With PBE+U, we obtain for trigonal K3AgCr2O8 (P-3m1) a computed minimum direct band gap of 2.588 eV.
With r2SCAN, we obtain for YTaO4 (P-4m2) a computed minimum direct band gap of 3.271 eV. In experiments on YTaO4 (C2/c), the optical gap is 5.0 eV (single crystal, absorption edge from Tauc plots of polarized transmittance).
With PBEsol, we obtain for trigonal ordered Si0.5Ge0.5 (P3m1) a computed minimum direct band gap of 0.495 eV.
Calculations on ZrSnSe4 (P-3m1) with GW (G0W0 from PBE) yield a computed minimum direct band gap of 1.472 eV.
Calculations on monoclinic In6GaAlN8 (Pm) with PBE0@PBE yield a computed minimum direct band gap of 1.681 eV.
With HSE06@PBE, we obtain for gallium(III) arsenide ([111] axis strained by +2%, remaining dimensions unchanged) a computed minimum direct band gap of 1.025 eV. Experiment gives unstrained GaAs (cubic, F-43m) a band gap of 1.4 eV (298 K).
With GW (G0W0 from PBE), we obtain for rhombohedral MoTeSe (R3m) a computed minimum direct band gap of 1.710 eV.
With GW (G0W0 from PBE), we obtain for cubic SrTiO3 (Pm-3m) (at 7.5 GPa) a computed minimum direct band gap of 3.767 eV. Experiment gives SrTiO3 (Pm-3m) at ambient pressure a smallest direct gap of 3.74 eV (photoelectrolysis quantum efficiency).
With GW (G0W0 from PBE), we obtain for half-Heusler TiPtSn (F-43m) a computed minimum direct band gap of 1.780 eV.
With HSE06+D3(BJ)-ATM, we obtain for trigonal ordered Mg0.5Zn0.5O (P3m1) a computed minimum direct band gap of 3.410 eV. In the lab, Mg0.5Zn0.5O (alloy, P63mc) shows a band gap of 4.5 eV (film).
Calculations on ScAlN2 (P4/mmm) (+4.5% shear strain between [100] and [001]) with HSE06 yield a computed minimum direct band gap of 1.683 eV.
With PBE+D3, we obtain for rhombohedral indium(III) oxide (R-3) a computed minimum direct band gap of 1.005 eV. Experimentally, In2O3 (cubic, Ia-3) has a band gap of 2.8 eV.